{"compound": "CaAl2Se4", "space_group": "Cccm, #66", "method": "DFT (r2SCAN)", "mass per unit volume [g/cc]": 3.83, "E_compound − E_competing phases [meV atom⁻¹]": 6, "cohesive energy Ec [eV atom⁻¹]": 4.17}
{"compound": "Cs3Sn2Br7", "space_group": "I4/mmm, #139", "method": "hybrid DFT (HSE06)", "theoretical minimum direct band gap [eV]": 1.30}
{"compound": "L-antimony(III) oxide fluoride", "space_group": "Pnma, #62", "method": "optB86b-vdW", "ΔEf [eV atom⁻¹]": -1.8}
{"compound": "CsLuCdTe3", "space_group": "Cmcm", "method": "r²SCAN, of the electrons alone, at long wavelengths", "n": 2.432, "birefringence": 0.439}
{"compound": "Si2AsH", "space_group": "Pnma, #62", "method": "r²SCAN+D4", "mean atomic volume [Å3/atom]": 19}
{"compound": "RbSrPSe2S2", "space_group": "Pnma, #62", "method": "r²SCAN+rVV10", "ΔEf [eV atom⁻¹]": -1.3}
{"compound": "CsAu", "space_group": "P63/mmc", "method": "r²SCAN+rVV10", "mean atomic volume [Å3/atom]": 39, "measured": "CsAu (Pm-3m): volume = 38.71 Å³/atom (diffraction)"}
{"compound": "Cu2ZrBr3Cl3", "space_group": "P3, #143", "method": "DFT (r2SCAN)", "mass per unit volume [g/cc]": 3.90, "E_compound − E_competing phases [meV atom⁻¹]": 55, "cohesive energy Ec [eV atom⁻¹]": 3.59}
{"compound": "PbY2Te4", "space_group": "P2/m, #10", "method": "r²SCAN+rVV10", "net magnetic moment μ [μB/atom]": 0.0}
{"compound": "TiCoNiBe3", "space_group": "P-6m2, #187", "method": "DFT (r2SCAN)", "mass per unit volume [g/cc]": 5.20, "E_compound − E_competing phases [meV atom⁻¹]": 66, "cohesive energy Ec [eV atom⁻¹]": 4.56, "DOS at the Fermi level [per eV per atom]": 0.50}
{"compound": "ScAl3O6", "space_group": "C222, #21", "method": "DFT (r2SCAN)", "ΔEf [eV atom⁻¹]": -3.2}
{"compound": "NaSi2P5", "space_group": "C2/m, #12", "system": "temperature: 300", "method": "Boltzmann equation in PET-MAD, on a structure that the potential relaxed and DFT didn't", "MLIP-BTE fraction of phonon thermal conductivity arising from intermode tunneling at 300 K [%]": 5, "4ph share of the total scattering rate of heat-carrying phonons at 300 K (phonon BTE with an ML potential) [%]": 14, "thermal-conductivity-weighted median phonon mean free path at 300 K from the BTE with a machine-learning interatomic potential [nm]": 14.4}